Calculated properties

Formula & Space group & System & Theory & Remark & Highest zone-center phonon [cm-1] & observed \\
\hline
BeCd$_{4}$Se$_{3}$Te$_{2}$ & Imm2 & 3 GPa & PBEsol & without LO-TO splitting & 454 & - \\
Zn4SeS2Te & Cm & +1.2% uniaxial strain along [100] & PET-OMat-S (machine-learned potential) & without LO-TO splitting & 276 & - \\
Zn$_{2}$CdHgS$_{3}$Se & Amm2 & (100) plane strained biaxially by +2.25%, remaining dimensions unchanged & PET-OMat-S (machine-learned potential) & without LO-TO splitting & 264 & - \\
ordered ScSi$_{1.5}$Ge$_{0.5}$ & R$\bar{3}$m & - & MACE-MPA-0 (machine-learned potential) & without LO-TO splitting & 263 & - \\
V2GeO & R3m & - & PBEsol & without LO-TO splitting & 497 & - \\
BeOsSi & I4mm & - & MACE-MPA-0 (machine-learned potential) & without LO-TO splitting & 523 & - \\
ScPdNi$_{4}$ & F$\bar{4}$3m & uniaxial [110] strain of +3% & r2SCAN & without LO-TO splitting & 359 & - \\
ZnCd2Se3 & P3m1 & -3% uniaxial strain along [0001], other dimensions held & PBEsol & without LO-TO splitting & 238 & - \\
K₄H₄TeSSe₂ & Cm & - & r2SCAN & without LO-TO splitting & 2631 & - \\
Ti3Si4C7 & R3m & +2% biaxial strain in the (10-10) plane, other dimensions held & PBEsol & without LO-TO splitting & 806 & - \\
CrAg$_{3}$Se$_{4}$ & P$\bar{4}$3m & - & r2SCAN & without LO-TO splitting & 286 & - \\
Au$_{2}$ZnSiO$_{4}$ & I$\bar{4}$ & using the Ag$_{2}$ZnSiO$_{4}$ cell parameters & PBEsol & without LO-TO splitting & 865 & - \\
Rb3TaO8 & I-42m & - & PET-OMAD-S (machine-learned potential) & without LO-TO splitting & 885 & highest zone-centre phonon 831 cm⁻¹ (powder, room-temperature Raman) \\
Lu$_{3}$Y$_{2}$GaN$_{6}$ & P$\bar{6}$m2 & using the Sc$_{3}$Y$_{2}$GaN$_{6}$ cell parameters & r2SCAN & without LO-TO splitting & 832 & - \\
ordered PbSe$_{0.25}$Te$_{0.75}$ & P4/mmm & - & HSE06 & without LO-TO splitting & 115 & - \\
BaMgAu & P-6m2 & - & PET-OMAD-S (machine-learned potential) & without LO-TO splitting & 224 & - \\